{"compound": "Ti₉W₉Re₈Tc₆", "space_group": "No. 225", "method": "DFT-PBEsol", "V/N [Å³/atom]": 15}
{"compound": "PdPt₃Hg₄", "space_group": "No. 123", "method": "DFT-PBEsol", "V/N [Å³/atom]": 17}
{"compound": "Pb₆Cu₂S₇", "space_group": "No. 148", "method": "DFT-r2SCAN", "V/N [Å³/atom]": 24}
{"compound": "FeCr₃N₄", "space_group": "No. 123", "method": "DFT-r2SCAN", "V/N [Å³/atom]": 9}
{"compound": "CaNbF₆", "space_group": "No. 166", "method": "DFT-r2SCAN", "V/N [Å³/atom]": 19}
{"compound": "Y₂Si₃O₃N₄", "space_group": "No. 113", "method": "DFT-r2SCAN", "V/N [Å³/atom]": 12}
{"compound": "ScZr3Si4Te4", "space_group": "P4mm", "method": "r2SCAN+rVV10", "V/N [Å³/atom]": 22}
{"compound": "InAlSb2", "space_group": "I-42d", "method": "r2SCAN+rVV10", "V/N [Å³/atom]": 32}
{"compound": "BeP₂", "space_group": "No. 15", "method": "DFT-r2SCAN", "V/N [Å³/atom]": 16}
{"compound": "MnTi₃Te₆", "space_group": "No. 148", "method": "DFT-r2SCAN", "V/N [Å³/atom]": 26}
{"compound": "Zn₃₅SnTe₃₆", "space_group": "No. 156", "method": "r2SCAN+rVV10", "V/N [Å³/atom]": 28}
{"compound": "Cu₂Re₃N₆", "space_group": "No. 193", "method": "DFT-r2SCAN", "V/N [Å³/atom]": 11}
{"compound": "CoCu₂₁Ge₃", "space_group": "No. 63", "method": "DFT-r2SCAN", "V/N [Å³/atom]": 12}
{"compound": "Nb₃Ir", "space_group": "No. 123", "method": "DFT-r2SCAN", "V/N [Å³/atom]": 17, "measured": "Nb3Ir (Pm-3n): volume 16.92 Å³/atom (diffraction)"}
{"compound": "Sr₃(BO₃)₂", "space_group": "No. 167", "method": "DFT-HSE06", "V/N [Å³/atom]": 14, "measured": "volume 13.48 Å³/atom (diffraction)"}
{"compound": "PdSbO₄", "space_group": "No. 109", "method": "DFT-r2SCAN", "V/N [Å³/atom]": 12}
{"compound": "Ca₇RuO₇", "space_group": "No. 129", "method": "DFT-r2SCAN", "V/N [Å³/atom]": 14}
{"compound": "Ta₃Co₁₆", "space_group": "No. 176", "method": "DFT-r2SCAN", "V/N [Å³/atom]": 12}
{"compound": "AlCrTa₂O₈", "space_group": "No. 44", "method": "DFT-HSE06", "V/N [Å³/atom]": 11}
{"compound": "NbPtAl", "space_group": "No. 216", "method": "DFT-r2SCAN", "V/N [Å³/atom]": 18}
{"compound": "LaY₂IrN", "space_group": "No. 63", "method": "DFT-r2SCAN", "V/N [Å³/atom]": 22}
{"compound": "Na₂MgSn", "space_group": "No. 194", "method": "DFT-r2SCAN", "V/N [Å³/atom]": 28, "measured": "volume 27.85 Å³/atom (293 K, diffraction)"}
{"compound": "FeNi₂Ir₂", "space_group": "No. 166", "method": "DFT-r2SCAN", "V/N [Å³/atom]": 13}
{"compound": "Sc₃SiB₆", "space_group": "No. 51", "method": "DFT-r2SCAN", "V/N [Å³/atom]": 11}
{"compound": "La₁₅AgCu₁₆O₄₈", "space_group": "No. 155", "method": "r2SCAN+U", "V/N [Å³/atom]": 11}
{"compound": "CoTi₂O₂(PO₄)₂", "space_group": "No. 14", "method": "r2SCAN+U", "V/N [Å³/atom]": 12}
{"compound": "BiSbSeS₂", "space_group": "No. 62", "method": "HSE06+D3", "V/N [Å³/atom]": 24}
{"compound": "BeIn2SiO6", "space_group": "C2", "method": "DFT-r2SCAN", "V/N [Å³/atom]": 11}
{"compound": "Ni3VW2O12", "space_group": "P2/c", "method": "DFT-r2SCAN", "V/N [Å³/atom]": 10}
{"compound": "Mg₈InTe₆Se₃", "space_group": "No. 1", "method": "HSEsol", "V/N [Å³/atom]": 31}
{"compound": "MgBe6N4", "space_group": "R-3m", "method": "DFT-r2SCAN", "V/N [Å³/atom]": 7}
{"compound": "Bi₂₃MoAs₈Te₂₄", "space_group": "No. 1", "method": "r2SCAN+rVV10", "V/N [Å³/atom]": 33}